{"formula": "D022 VNi3", "observed": "volume = 11.31 Å³/atom (diffraction)", "xc": "BLYP", "cell volume per atom [Å^3/atom]": 11.7}
{"formula": "AgZnPO4", "sg": "I-4", "case": "+1.6% equibiaxial strain in (001)", "xc": "r2SCAN", "lattice parameter a [Å]": 5.223, "lattice parameter c [Å]": 7.310, "theoretical density [g/cm3]": 4.467, "avg. NN distance rNN [Å]": 1.723, "minimum first-shell coordination distance d_min of Zn [Å]": 1.950, "largest Zn–ligand distance in the first coordination shell [Å]": 1.950}
{"formula": "InAl3P3Sb", "sg": "R3m", "xc": "HSE06", "formation energy from the elements [eV atom⁻¹]": -0.46}
{"formula": "HP3-SiS2", "xc": "rev-vdW-DF2", "calculated electronic band gap [eV]": 2.87}
{"formula": "Rb2SbF5", "sg": "Cmcm", "xc": "r2SCAN", "mean electronic dielectric constant ε∞": 2.321, "n∞ (orientational average)": 1.524}
{"formula": "CuAl", "sg": "Pm-3m", "case": "+1.6% equibiaxial strain in (001)", "xc": "PBEsol", "remark": "without LO-TO splitting", "ω_max(Γ) [cm^-1]": 259}
{"formula": "Au2Sn", "sg": "Cmc2_1", "xc": "r²SCAN+SOC", "cell volume per atom [Å^3/atom]": 20.7}
{"formula": "NaCa2AgBr6", "sg": "R3", "xc": "r2SCAN", "mean electronic dielectric constant ε∞": 3.180, "n∞ (orientational average)": 1.783, "birefringence (ne − no)": -0.004}
{"formula": "BaSrMgAs2", "sg": "Cmc2_1", "xc": "r2SCAN", "remark": "without LO-TO splitting", "ω_max(Γ) [cm^-1]": 270}
{"formula": "MgPb4S5", "sg": "R-3m", "xc": "LDA", "cell volume per atom [Å^3/atom]": 23.8}
{"formula": "LiIn2PS2", "sg": "I-4m2", "xc": "PBEsol", "Debye temperature derived from elastic moduli [K]": 269.1}
{"formula": "Ga5N3P2", "sg": "R3m", "xc": "PET-OMat-S (machine-learned potential)", "cell volume per atom [Å^3/atom]": 15.1}
{"formula": "AlNbO4", "sg": "F-43m", "xc": "vdW-DF3-opt1", "Poisson's ratio (Voigt–Reuss–Hill average)": 0.402, "longitudinal sound speed in the polycrystalline material [km s⁻¹]": 7.579, "transverse sound velocity vt of the polycrystalline aggregate [km s⁻¹]": 3.065, "Debye temperature derived from elastic moduli [K]": 359.1}
{"formula": "RbK4AuP2", "sg": "R-3m", "xc": "HSE06", "formation energy from the elements [eV atom⁻¹]": -0.39}
{"formula": "CoSnSi", "sg": "F-43m", "xc": "N12", "density of states N(E) averaged over approximately EF ± 0.2 eV [states/eV per atom]": 0.469, "⟨vF⟩ [10⁵ m/s]": 6.301, "G_Hill [GPa]": 42.54, "E_VRH [GPa]": 116.1, "second-order elastic constant C11 [GPa]": 214.7, "second-order elastic constant C12 [GPa]": 107.8}
{"formula": "CdZn3Se3Te", "sg": "Cm", "case": "+3% uniaxial strain parallel to [001]", "xc": "PBEsol", "energy difference ΔE with respect to the unstrained lattice [meV atom⁻¹]": 4.042, "longitudinal stress in uniaxial tension (+) or compression (−) [GPa]": 1.746}
{"formula": "KPbIrH6", "sg": "P3m1", "xc": "PET-OMAD-S (machine-learned potential)", "cell volume per atom [Å^3/atom]": 13.2}
{"formula": "NaCaLaF6", "sg": "P3", "xc": "HSE06", "cell volume per atom [Å^3/atom]": 13.5}
{"formula": "Ge3As4", "sg": "I-43d", "xc": "PBEsol", "remark": "without LO-TO splitting", "ω_max(Γ) [cm^-1]": 260}
{"formula": "PtPdSe4", "sg": "P2_1/c", "case": "+1.5% equibiaxial strain in (001)", "xc": "optB88-vdW", "cell volume per atom [Å^3/atom]": 23.0}
{"formula": "L12 Ni3Co", "case": "+0.8% equibiaxial strain in (001)", "xc": "MEAM (force field)", "energy difference ΔE with respect to the unstrained lattice [meV atom⁻¹]": 1.069, "half-trace of the in-plane stress tensor (compression negative) [GPa]": 1.926}
{"formula": "LiTiRhGe", "sg": "F-43m", "xc": "r2SCAN", "remark": "doubtful: two programs disagree under PBEsol", "direction-averaged hole mass mh (harmonic mean) [m_e]": 0.876}
{"formula": "LaLuCu2O2Se2", "sg": "P4mm", "xc": "r²SCAN+D4", "remark": "without LO-TO splitting", "ω_max(Γ) [cm^-1]": 498}
{"formula": "HfTiZn", "sg": "P4/nmm", "xc": "MACE-MPA-0 (machine-learned potential)", "G_Hill [GPa]": 47.89, "E_VRH [GPa]": 124.8, "second-order elastic constant C11 [GPa]": 160.1, "second-order elastic constant C12 [GPa]": 56.08, "second-order elastic constant C13 [GPa]": 96.74, "second-order elastic constant C33 [GPa]": 137.4}